Calculated properties

| Formula | Symmetry | Case | Functional | Remark | Result | measured |
|---|---|---|---|---|---|---|
| 2H-MoS2 | P63/mmc | - | hybrid DFT (HSE06) | - | calculated width of the largest electronic gap close to E_F 1.477 eV; calculated ε(lowest unoccupied) − ε(highest occupied) 1.477 eV | - |
| WMoTeSe3 | Cm | neutral O interstitial, 24-atom cell | PBE0@PBE | - | calculated width of the largest electronic gap close to E_F 1.543 eV; calculated ε(lowest unoccupied) − ε(highest occupied) 1.543 eV | - |
| Sb2 Se1 Te2 | R3m, no. 160 | - | HSE06@PBE | - | calculated width of the largest electronic gap close to E_F 0.450 eV; calculated ε(lowest unoccupied) − ε(highest occupied) 0.450 eV | Sb2 Se1 Te2 (alloy, R-3m): band gap 0.42 eV (98 K, FTIR) |
| wurtzite GaP | P6₃mc, no. 186 | cadmium-on-gallium substitution, Cd doping level: 25% | vdW-DF-cx | - | calculated width of the largest electronic gap close to E_F 0.784 eV; calculated ε(lowest unoccupied) − ε(highest occupied) 0.000 eV | GaP (P63mc): band gap 2.19 eV (nanostructure, film, 10 K, photoluminescence excitation) |
| Ir1 S1 Sb1 | Pmn2₁, no. 31 | - | DFT (r2SCAN) | - | calculated width of the largest electronic gap close to E_F 0.765 eV; calculated ε(lowest unoccupied) − ε(highest occupied) 0.765 eV | - |
| Mg1 S3 Zn2 | R3m, no. 160 | - | DFT (PBEsol) | - | calculated width of the largest electronic gap close to E_F 2.309 eV; calculated ε(lowest unoccupied) − ε(highest occupied) 2.309 eV | - |
| Ge1 Se1 Sn1 Te1 | R3m, no. 160 | - | mBJ | - | calculated width of the largest electronic gap close to E_F 0.330 eV; calculated ε(lowest unoccupied) − ε(highest occupied) 0.330 eV | - |
| Ga6 N5 P1 | Cm, no. 8 | neutral vacant gallium site (site 2 of 6), 24-site supercell | DFT (r2SCAN) | doubtful: the moment doesn't fit the electron count, so bands are partly filled on this k-mesh | calculated width of the largest electronic gap close to E_F 0.454 eV; calculated ε(lowest unoccupied) − ε(highest occupied) 0.000 eV | - |
| Al4 C1 O4 | Cmc2₁, no. 36 | - | PBE0@PBE | - | calculated width of the largest electronic gap close to E_F 5.830 eV; calculated ε(lowest unoccupied) − ε(highest occupied) 5.830 eV | - |
| SnSi2 | I-4m2 | Bi substituting for Sn, 1 in 10 | mBJ | - | calculated width of the largest electronic gap close to E_F 0.797 eV; calculated ε(lowest unoccupied) − ε(highest occupied) 0.000 eV | - |
| α-MgH2 | P42/mnm | Ga substituting for Mg, 1 in 16 | hybrid DFT (HSE06) | doubtful: the moment doesn't fit the electron count, so bands are partly filled on this k-mesh | calculated width of the largest electronic gap close to E_F 3.355 eV; calculated ε(lowest unoccupied) − ε(highest occupied) 0.000 eV; total spin moment per cell 0.500 μ_B; largest local spin magnetic moment μ_spin 0.153 μ_B | - |
| Al4 S1 Se1 Te2 | P3m1, no. 156 | tin-on-aluminum substitution (site 2 of 4), 1-in-16 replacement | PBEsol+D3 | - | calculated width of the largest electronic gap close to E_F 0.526 eV; calculated ε(lowest unoccupied) − ε(highest occupied) 0.000 eV | - |
| Ga2AlN3 | P3m1 | - | HSE06@PBE | - | calculated width of the largest electronic gap close to E_F 3.431 eV; calculated ε(lowest unoccupied) − ε(highest occupied) 3.431 eV | Ga2AlN3 (alloy, P63mc): band gap 4.09 eV (film, photoluminescence peak) |
| Al1 Pb5 S2 Se2 Te2 | Cm, no. 8 | closely spaced impurity pair | DFT (r2SCAN) | - | calculated width of the largest electronic gap close to E_F 0.819 eV; calculated ε(lowest unoccupied) − ε(highest occupied) 0.000 eV | - |
| Be2ZnCdO4 | Pm | neutral Zn-on-Cd antisite, 32-atom cell | PBE0@PBE | - | calculated width of the largest electronic gap close to E_F 3.935 eV; calculated ε(lowest unoccupied) − ε(highest occupied) 3.935 eV | - |
| S3 Se3 Te2 W4 | P3m1, no. 156 | chlorine-on-tellurium substitution (site 1 of 2), 1-in-6 replacement | r²SCANh | - | calculated width of the largest electronic gap close to E_F 0.528 eV; calculated ε(lowest unoccupied) − ε(highest occupied) 0.000 eV | - |
| Na3VO4 | I-42m | under +2.4% of biaxial strain in the (001) plane | DFT (PBEsol) | - | calculated width of the largest electronic gap close to E_F 3.836 eV; calculated ε(lowest unoccupied) − ε(highest occupied) 3.836 eV | - |
| Mo1 Se2 Te2 W1 | P6̄m2, no. 187 | - | PBE0 | - | calculated width of the largest electronic gap close to E_F 1.945 eV; calculated ε(lowest unoccupied) − ε(highest occupied) 1.945 eV | - |
| In1 Se1 | - | two-dimensional structure | PBE0@PBE | - | calculated width of the largest electronic gap close to E_F 3.031 eV; calculated ε(lowest unoccupied) − ε(highest occupied) 3.031 eV | - |
| Cd1 Pb1 S1 Te1 | R3m, no. 160 | arsenic-on-sulfur substitution, As doping level: 25% | DFT (r2SCAN) | - | calculated width of the largest electronic gap close to E_F 0.300 eV; calculated ε(lowest unoccupied) − ε(highest occupied) 0.000 eV | - |
| Cu1 P2 | P2₁/c, no. 14 | - | hybrid DFT (HSE06) | - | calculated width of the largest electronic gap close to E_F 1.573 eV; calculated ε(lowest unoccupied) − ε(highest occupied) 1.573 eV | band gap 1.55 eV (optical absorption edge at room temperature) |
| O1 V1 | R3̄m, no. 166 | - | DFT (PBE) | - | calculated width of the largest electronic gap close to E_F 0.681 eV; calculated ε(lowest unoccupied) − ε(highest occupied) 0.681 eV | - |
| O4 Ti1 Zr1 | Pc, no. 7 | neutral vacant zirconium site, 24-site supercell | DFT (PBEsol) | - | calculated width of the largest electronic gap close to E_F 2.814 eV; calculated ε(lowest unoccupied) − ε(highest occupied) 0.000 eV | undoped O4 Ti1 Zr1 (alloy, Pbcn): band gap 3.65 eV (diffuse reflectance at room temperature) |
| Te2 W1 | - | two-dimensional structure | HSEsol | - | calculated width of the largest electronic gap close to E_F 1.538 eV; calculated ε(lowest unoccupied) − ε(highest occupied) 1.538 eV | - |
| S3 Se1 Sn2 | P3m1, no. 156 | chlorine-on-selenium substitution, 1-in-4 replacement | vdW-DF-cx | - | calculated width of the largest electronic gap close to E_F 0.710 eV; calculated ε(lowest unoccupied) − ε(highest occupied) 0.000 eV | - |
| In1 P2 S7 Tl1 | C2, no. 5 | germanium-on-phosphorus substitution, Ge doping level: 25% | HSE06@PBE | doubtful | calculated width of the largest electronic gap close to E_F 1.430 eV | - |
| Mo1 Nb2 S10 W2 | - | two-dimensional structure | hybrid DFT (HSE06) | - | calculated width of the largest electronic gap close to E_F 1.312 eV; calculated ε(lowest unoccupied) − ε(highest occupied) 0.000 eV | - |
| Cd4 Mg1 Se6 Zn1 | Cm, no. 8 | neutral magnesium self-interstitial, 36-site supercell | DFT (PBEsol) | - | calculated width of the largest electronic gap close to E_F 0.557 eV; calculated ε(lowest unoccupied) − ε(highest occupied) 0.557 eV | - |
| GaAlN2 | P3m1 | - | r²SCAN+D3(BJ) | - | calculated width of the largest electronic gap close to E_F 3.235 eV; calculated ε(lowest unoccupied) − ε(highest occupied) 3.235 eV | - |
| InAlPAs | R3m | under +3% of biaxial strain in the (0001) plane (on the ordered crystal's own axes) | DFT (PBE) | - | calculated width of the largest electronic gap close to E_F 0.878 eV; calculated ε(lowest unoccupied) − ε(highest occupied) 0.878 eV | - |
| α-Bi₂SeO₅ | - | neutral oxygen self-interstitial, 32-site supercell | PBEsol+D3(BJ) | - | calculated width of the largest electronic gap close to E_F 2.723 eV; calculated ε(lowest unoccupied) − ε(highest occupied) 2.723 eV | - |
| GaAl6As7 | Cm | neutral As-on-Al antisite (site 3 of 6), 42-atom cell | RPBE | doubtful | calculated width of the largest electronic gap close to E_F 0.367 eV | - |